DFT results

Task: estimate the HISS result for a substitutional Pb impurity at the In site in a sheet of InGaTe₂ (1 out of 9).
Answer: calculated widest gap in the density of states around E_F 1.025 eV, calculated highest occupied to lowest unoccupied eigenvalue gap 0.609 eV, total spin moment m_s of the cell 1 μB and largest local magnetic moment (spin contribution) 0.191 μB

Q: What does LDA give for a neutral Se vacancy (site 1 of 2) in HgZn2SeTe2 (P1) (24-atom cell)?
A: The calculated widest gap in the density of states around E_F is 0.305 eV and the calculated highest occupied to lowest unoccupied eigenvalue gap is 0.305 eV.

Task: estimate the LDA result for a substitutional Mg impurity at the Li site in LiO (P4₂/mnm, No. 136) (1 out of 16) (remark: doubtful).
Answer: calculated widest gap in the density of states around E_F 2.290 eV
Experimentally, undoped LiO (P63/mmc) has an optical gap of 3.0 eV (powder, 295 K, UV/Vis diffuse reflectance).

Q: What does GGA-PBEsol give for Na6S2O9 (I4/mmm)?
A: The calculated widest gap in the density of states around E_F is 3.097 eV and the calculated highest occupied to lowest unoccupied eigenvalue gap is 3.097 eV.

Task: estimate the TPSSh result for a neutral S vacancy in W2SSeTe2 (P3m1) (24-atom cell) (remark: doubtful).
Answer: calculated widest gap in the density of states around E_F 0.378 eV and calculated highest occupied to lowest unoccupied eigenvalue gap 0.378 eV

Q: What does HSE give for a substitutional Cs impurity at the Rb site in RbTlBr₃ (R3̄, No. 148) (1 out of 6) (remark: doubtful)?
A: The calculated widest gap in the density of states around E_F is 1.770 eV.

Q: What does r2SCAN-L give for Sn5S6Se4 (P-3m1)?
A: The calculated widest gap in the density of states around E_F is 0.756 eV and the calculated highest occupied to lowest unoccupied eigenvalue gap is 0.756 eV.
Experimentally, SnS1.2Se0.8 (alloy, P-3m1) has a band gap of 1.71 eV (300 K, piezoreflectance).

Task: estimate the LDA result for a neutral missing O atom in MnS₂O₆F₂ (P3̄, No. 147) (periodic cell with 33 atoms).
Answer: calculated widest gap in the density of states around E_F 2.476 eV and calculated highest occupied to lowest unoccupied eigenvalue gap 2.476 eV

Q: What does HSE give for a neutral missing P atom (site 4 of 6) in InGaAl₄P₆ (P3m1, No. 156) (periodic cell with 48 atoms)?
A: The calculated widest gap in the density of states around E_F is 0.432 eV and the calculated highest occupied to lowest unoccupied eigenvalue gap is 0.000 eV.

Task: estimate the HSE12s result for an ultrathin sheet of In₂TeSe.
Answer: calculated widest gap in the density of states around E_F 1.940 eV and calculated highest occupied to lowest unoccupied eigenvalue gap 1.940 eV

Q: What does DD-r2SCANH give for S substituting for O in LiNbO3-type ZnGeO3 (R3c) (1 in 24)?
A: The calculated widest gap in the density of states around E_F is 3.719 eV and the calculated highest occupied to lowest unoccupied eigenvalue gap is 3.719 eV.

Q: What does GGA-PBEsol give for Na₃Ba₃SbBi₂ (P31m, No. 157)?
A: The calculated widest gap in the density of states around E_F is 0.601 eV and the calculated highest occupied to lowest unoccupied eigenvalue gap is 0.601 eV.

Q: What does DSH give for Sr₂SnO₄ (P4₂/ncm, No. 138)?
A: The calculated widest gap in the density of states around E_F is 6.205 eV and the calculated highest occupied to lowest unoccupied eigenvalue gap is 6.205 eV.
Measurements on Sr2SnO4 (Cmce) find an optical gap of 4.6 eV (roughly, at an unstated temperature, by optical absorption).

Q: What does HSE give for a substitutional S impurity at the P site (site 3 of 4) in InAl₆P₄As₃ (R3m, No. 160) (1 out of 12)?
A: The calculated widest gap in the density of states around E_F is 1.748 eV and the calculated highest occupied to lowest unoccupied eigenvalue gap is 0.000 eV.

Q: What does HSE give for Mg₃Ga₂O₆ (R3m, No. 160)?
A: The calculated widest gap in the density of states around E_F is 4.217 eV and the calculated highest occupied to lowest unoccupied eigenvalue gap is 4.217 eV.

Q: What does DD-r2SCANH give for a substitutional Cr impurity at the Ag site in AgNCO (Cmcm, No. 63) (25% Cr doping) (remark: doubtful: the moment doesn't fit the electron count, so bands are partly filled on this k-mesh)?
A: The calculated widest gap in the density of states around E_F is 1.817 eV, the calculated highest occupied to lowest unoccupied eigenvalue gap is 0.000 eV, the total spin moment m_s of the cell is 3.833 μB and the largest local magnetic moment (spin contribution) is 3.380 μB.
Measurements on undoped AgNCO (Cmcm) find an optical gap of 4.0 eV (optical).

Q: What does LDA give for BaCu2O2 (I41/amd)?
A: The calculated widest gap in the density of states around E_F is 1.323 eV and the calculated highest occupied to lowest unoccupied eigenvalue gap is 1.323 eV.

Q: What does DSH give for layered LiNbO₂?
A: The calculated widest gap in the density of states around E_F is 2.634 eV and the calculated highest occupied to lowest unoccupied eigenvalue gap is 2.634 eV.

Task: estimate the HSEsol result for a substitutional Co impurity at the Fe site in monoclinic FeAsO₄ (1 out of 8) (remark: not the ground state).
Answer: calculated widest gap in the density of states around E_F 2.967 eV, calculated highest occupied to lowest unoccupied eigenvalue gap 2.967 eV, total spin moment m_s of the cell 39 μB and largest local magnetic moment (spin contribution) 4.084 μB

Task: estimate the HSE result for a neutral missing N atom in Al₈NP₇ (P4̄m2, No. 115) (periodic cell with 64 atoms).
Answer: calculated widest gap in the density of states around E_F 1.731 eV and calculated highest occupied to lowest unoccupied eigenvalue gap 0.000 eV

Q: What does HSEsol give for Fe substituting for Sc in YScO3 (Pnma) (25% Fe)?
A: The calculated widest gap in the density of states around E_F is 3.615 eV, the calculated highest occupied to lowest unoccupied eigenvalue gap is 3.615 eV, the total spin moment m_s of the cell is 5 μB and the largest local magnetic moment (spin contribution) is 4.145 μB.
Experimentally, YScO3 (amorphous) has a band gap of 6.0 eV (film).

Q: What does HSE give for a neutral Cu antisite on the S site (3-fold site) in ZrCuGaS₃ (Cmcm, No. 63) (periodic cell with 36 atoms)?
A: The calculated widest gap in the density of states around E_F is 0.654 eV and the calculated highest occupied to lowest unoccupied eigenvalue gap is 0.000 eV.

Task: estimate the r2SCAN+rVV10 result for Cu2CdSnTe4 (I-42m).
Answer: calculated widest gap in the density of states around E_F 0.403 eV and calculated highest occupied to lowest unoccupied eigenvalue gap 0.192 eV

Q: What does AK13 give for a substitutional P impurity at the Sb site in Ca₂Sb₂O₇ (Fd3̄m, No. 227) (1 out of 8)?
A: The calculated widest gap in the density of states around E_F is 0.256 eV and the calculated highest occupied to lowest unoccupied eigenvalue gap is 0.256 eV.
As measured, Ca2Sb2O7 (Imma) has an optical gap of 4.5 eV (from a Tauc plot, at an unstated temperature, by diffuse reflectance, on a powder).